We ran LDA on Ba2LiAuAs2 (barium lithium gold arsenide) in P-6m2 (biaxially strained by +2% in the (10-10) plane, cell otherwise fixed) and found that its theoretical band gap is 0.0 eV. We ran rev-vdW-DF2 on ordered Mg0.25Zn0.75GeAs2 in P1 (remark: doubtful: it includes the strain energy of another functional's geometry) and found that its formation energy per atom is -0.1 eV/atom. When Sc2MnCo2Sn intermetallic in P-3m1 is calculated with MACE-MPA-0 (machine-learned potential), the B0 is 92 GPa. We ran r²SCAN on Y4RuCu3 in P4/mmm and found that its V/N is 20 A^3/atom. When MgCN2 in R-3m (biaxial ε∥ = +2%, (11-20) plane) is calculated with PET-MAD-S 1.6 (machine-learned potential), the mean phonon thermal conductivity κph at a temperature of 300 K is 17.64 W/(m·K), the lattice thermal conductivity perpendicular to the c axis at room temperature is 16.12 W/(m·K), the c-axis lattice thermal conductivity at room temperature is 20.68 W/(m·K) and the Tr(κL)/3 at room temperature with zero isotopic mass variance is 18.21 W/(m·K). When fluorite-type CoSi2 in Fm-3m (biaxial ε∥ = +1%, (111) plane) is calculated with CHGNet 0.3.0 (machine-learned potential), the V/N is 13 A^3/atom. When unstrained CoSi2 (Fm-3m) is measured, the volume is 12.87 Å³/atom (diffraction). When NaCuMgSnSe4 in I-4 is calculated with PET-MAD-S 1.6 (machine-learned potential), the VRH shear modulus G is 12.61 GPa, the Young's modulus (Voigt–Reuss–Hill average) is 34.47 GPa, the elastic stiffness c11 is 52.32 GPa, the elastic stiffness c12 is 37.73 GPa, the elastic stiffness c13 is 37.92 GPa and the elastic stiffness c33 is 57.51 GPa. When Mg2Sb2Se3SI2 in Cm is calculated with LDA, the theoretical band gap is 1.3 eV. We ran r²SCAN on Ba2SrZnS4 in P2/m and found that its density is 4.182 g/cm^3, its mean nearest-neighbour distance is 2.866 Å, its cell parameter a is 7.539 Å, its lattice constant b is 4.138 Å, its c-axis lattice parameter is 7.598 Å and its lattice parameter β (conventional cell) is 111.4 °. We ran LDA+U on Gd3RbTl2S6 in C2/m and found that its maximum site-projected spin moment is 6.877 μB. We ran PBEsol on ordered Na1.25Li0.75O in P-43m (remark: doubtful) and found that its direction-averaged hole mass mh (harmonic mean) is 1.500 m_e. When SnHgSe2 (tin mercury selenide) in R3m is calculated with r2SCAN+rVV10, the theoretical band gap is 0.5 eV. When ordered Sr0.5Ca0.5Mg2SiSn in Amm2 is calculated with r²SCAN, the density of electronic states g(E) within roughly 0.2 eV on either side of the Fermi level is 0.281 states/eV per atom. We ran PET-OMat-S (machine-learned potential) on β-MoB in Cmcm and found that its V/N is 10 A^3/atom. In the lab, MoB (I41/amd) shows a volume of 10.23 Å³/atom (diffraction). When Mo3RhPt2 in P4/mmm is calculated with PET-OMat-S (machine-learned potential), the V/N is 15 A^3/atom. When YSc3C2Se2 in P3m1 is calculated with PBEsol, the elastic stiffness c33 is 240.4 GPa, the elastic stiffness c44 is 87.67 GPa, the Poisson's ratio (Hill) is 0.220, the polycrystalline longitudinal sound velocity is 6.729 km s⁻¹, the S-wave velocity of the polycrystalline material is 4.030 km s⁻¹ and the Debye temperature derived from elastic moduli is 518.4 K. We ran PBEsol on half-Heusler HfIrAs and found that its B0 is 174 GPa. We ran PBEsol on LaGaZn in C2/m (on the lattice of LaGaAl) and found that its density of electronic states g(E) within roughly 0.2 eV on either side of the Fermi level is 0.710 states/eV per atom, its direction-averaged Drude plasma frequency is 3.542 eV and its product of resistivity and electron mean free path, averaged over directions is 16.82 10⁻¹⁶ Ω m². When K2InF5 (potassium indium fluoride) in P4/mmm is calculated with SG4 (remark: without LO-TO splitting), the highest optical phonon frequency at Γ is 550 cm^-1. We ran PBEsol on Ba2CaB2Se4S2 in P-1 and found that its lowest Γ-point phonon frequency excluding acoustic modes (imaginary reported as negative) is 43.07 cm^-1, its average electronic part of the relative permittivity is 5.701 and its directionally averaged long-wavelength refractive index is 2.388. When h-BN in P63/mmc (+3.6% uniaxial strain along [1-100]) is calculated with HSE06, the theoretical band gap is 5.2 eV. Experiment gives unstrained BN (hexagonal, P63/mmc) a band gap of 5.9 eV. We ran HSE06+D3(BJ) on Y2H2SeS3 in Pm and found that its theoretical direct gap Eg,dir is 3.111 eV. When Li2ZnSiS4 in I-42m is calculated with RS-DDH, the theoretical band gap is 4.5 eV. Experiment gives Li2ZnSiS4 (orthorhombic) a band gap of 3.9 eV. When HPbSeCl in C2/m is calculated with HSE06, the theoretical band gap is 2.4 eV. When InAl3P3As in Amm2 (at 2 GPa) is calculated with r²SCAN, the lowest Γ-point phonon frequency excluding acoustic modes (imaginary reported as negative) is 58.69 cm^-1, the mean phonon thermal conductivity κph at a temperature of 300 K is 31.93 W/(m·K) and the Tr(κL)/3 at room temperature with zero isotopic mass variance is 31.99 W/(m·K). When CaMn2O5 (calcium manganese oxide) in Pmmn is calculated with PBEsol, the maximum site-projected spin moment is 2.216 μB. We ran PBEsol on Cs2ZrBr6 (cesium zirconium bromide) in P-3m1 and found that its theoretical band gap is 2.7 eV. Measurements on Cs2ZrBr6 (Fm-3m) find an optical gap of 3.76 eV (nanostructure, UV-visible absorption onset). When LaRu2B2 (lanthanum ruthenium boride) in I4/mmm is calculated with PBEsol, the lowest Γ-point phonon frequency excluding acoustic modes (imaginary reported as negative) is 46.65 cm^-1. When NbSi2 (niobium silicide) in Cmcm (biaxial ε∥ = +2.4%, (001) plane) is calculated with r²SCAN, the theoretical band gap is 0.0 eV. Experimentally, unstrained NbSi2 (P6222) has a band gap of 0 eV (a metal, no gap). We ran HSE06+D3(BJ) on TiSn3Se8 (titanium tin selenide) in P2/m and found that its V/N is 24 A^3/atom. We ran HSE06 on Y2ZrP3 (yttrium zirconium phosphide) in I4/mmm (biaxial ε∥ = -0.5%, (001) plane) and found that its density of electronic states g(E) within roughly 0.2 eV on either side of the Fermi level is 0.225 states/eV per atom, its E_strained − E_unstrained is 0.938 meV atom⁻¹ and its average in-plane stress (tensile positive) is -1.439 GPa. When Rb2HfFBr5 in I4mm is calculated with r²SCAN (remark: doubtful), the direction-averaged hole mass mh (harmonic mean) is 1.036 m_e.